First-principles data

1. Sc2HfZr3Zn6 in I4mm: r2SCAN average volume per atom 18.2 Å³ per atom
2. In3 Mn2 Ni1 in P4/mmm: SOGGA average volume per atom 15.9 Å³ per atom
3. Ag3 Se4 Te1 in Pm-3m, ordered, space group C2/m, 50% unlike pairs: r2SCAN average volume per atom 22.0 Å³ per atom
4. Mg4HgS5 in R-3m: MACE-MPA-0 (machine-learned potential) average volume per atom 18.8 Å³ per atom
5. YCu2Sn2 in P4/nmm, -1% biaxial strain in the (001) plane: PBEsol average volume per atom 19.6 Å³ per atom
6. Ba2Rh2Zn in R-3m, +1.6% biaxial strain in the (10-10) plane: PET-OMat-S (machine-learned potential) average volume per atom 35.5 Å³ per atom
7. strontium oxide in P63/mmc: r2SCAN average volume per atom 17.0 Å³ per atom [expt.: SrO (Fm-3m): volume = 14.99 Å³/atom (diffraction)]
8. CaBiPO6 in P312: r2SCAN average volume per atom 12.4 Å³ per atom
9. Ag1 Cu6 Ni2 Sn3 in Imm2, at 5 GPa: r2SCAN average volume per atom 13.7 Å³ per atom
10. Al4 Co1 Ni1 Ru2 in P4/mmm, ordered, space group P4/mmm, 100% unlike pairs: PBEsol average volume per atom 12.3 Å³ per atom
11. Ba4BiO6 in R-3c, +1.2% biaxial strain in the (10-10) plane: HSE06 average volume per atom 19.2 Å³ per atom
12. Ag1 F6 Na2 Tl1 in R3: PBEsol average volume per atom 15.1 Å³ per atom
13. perovskite KZnF3 in Pm-3m, +1.2% biaxial strain in the (110) plane: PBEsol average volume per atom 13.5 Å³ per atom [expt.: unstrained KZnF3 (Pm-3m): volume = 13.29 Å³/atom (diffraction)]
14. HfZr3Se12 in Cm, -1.5% uniaxial strain along [010]: r2SCAN+D3(BJ) average volume per atom 23.7 Å³ per atom
15. Zr2CoPtCu2Sn2 in P-4m2: PBEsol average volume per atom 16.2 Å³ per atom
16. Ag2 Se2 Si1 Te2 Zn1 in C2: PBEsol average volume per atom 26.1 Å³ per atom